{"formula": "CaNb2AlC2", "sg": "P63/mmc", "xc": "r²SCAN", "net magnetic moment μ [μ_B/atom]": 0.00}
{"formula": "SrCd2Ge2", "sg": "I4/mmm", "xc": "r²SCAN", "net magnetic moment μ [μ_B/atom]": 0.00}
{"formula": "Au3Zn2Sn", "sg": "P-3m1", "xc": "r²SCAN", "net magnetic moment μ [μ_B/atom]": 0.00}
{"formula": "ScSiTe3", "sg": "P-31m", "xc": "r2SCAN+rVV10", "net magnetic moment μ [μ_B/atom]": 0.00}
{"formula": "NaSr4", "sg": "P63/mmc", "xc": "r²SCAN", "net magnetic moment μ [μ_B/atom]": 0.00}
{"formula": "CsHSO4", "sg": "P2_1/m", "xc": "r2SCAN+rVV10", "net magnetic moment μ [μ_B/atom]": 0.00}
{"formula": "K2PbBe2F8", "sg": "R-3m", "xc": "r²SCAN", "net magnetic moment μ [μ_B/atom]": 0.00}
{"formula": "SrRhP", "sg": "P-6m2", "xc": "GGA-PBEsol", "net magnetic moment μ [μ_B/atom]": 0.00}
{"formula": "ZnSnSb2", "sg": "I-42d", "xc": "r²SCAN", "net magnetic moment μ [μ_B/atom]": 0.00}
{"formula": "Au4GaSn3Sb", "sg": "R3m", "xc": "r2SCAN+rVV10", "net magnetic moment μ [μ_B/atom]": 0.00}
{"formula": "LiAlSnSe4", "sg": "I-4", "xc": "r2SCAN+rVV10", "net magnetic moment μ [μ_B/atom]": 0.00}
{"formula": "PtBeSi", "sg": "P4/nmm", "xc": "r²SCAN", "net magnetic moment μ [μ_B/atom]": 0.00}
{"formula": "ZnIn2Se4", "sg": "Amm2", "xc": "optB86b-vdW", "net magnetic moment μ [μ_B/atom]": 0.00}
{"formula": "ordered Cs0.5Li0.5Bi", "sg": "R-3m", "xc": "r²SCAN", "net magnetic moment μ [μ_B/atom]": 0.00}
{"formula": "Rb2PdO2", "sg": "Immm", "xc": "GGA-PBEsol", "net magnetic moment μ [μ_B/atom]": 0.00}
{"formula": "BaYAgS3", "sg": "C2/m", "xc": "r²SCAN", "net magnetic moment μ [μ_B/atom]": 0.00}
{"formula": "Fe3N", "sg": "C222_1", "xc": "r²SCAN", "net magnetic moment μ [μ_B/atom]": 0.00, "experiment": "Fe3N (P6322): saturation moment per atom = 1.5 μB (spontaneous magnetisation)"}
{"formula": "CsSb4O6I", "sg": "P6/mmm", "xc": "rev-vdW-DF2", "net magnetic moment μ [μ_B/atom]": 0.00}
{"formula": "LuSbO4", "sg": "I4_1/a", "xc": "r²SCAN", "net magnetic moment μ [μ_B/atom]": 0.00}
{"formula": "SnBrF", "sg": "Aem2", "xc": "r2SCAN+rVV10", "net magnetic moment μ [μ_B/atom]": 0.00}
{"formula": "Ca2YO3", "sg": "C2/m", "xc": "r²SCAN", "net magnetic moment μ [μ_B/atom]": 0.00}
{"formula": "Tl6TeI4", "sg": "P4/mnc", "xc": "r²SCAN", "net magnetic moment μ [μ_B/atom]": 0.00}
{"formula": "CsTaWO6", "sg": "R3m", "xc": "r²SCAN", "net magnetic moment μ [μ_B/atom]": 0.00}
{"formula": "HgTlSb", "sg": "P6_3/mmc", "xc": "r2SCAN+rVV10", "net magnetic moment μ [μ_B/atom]": 0.00}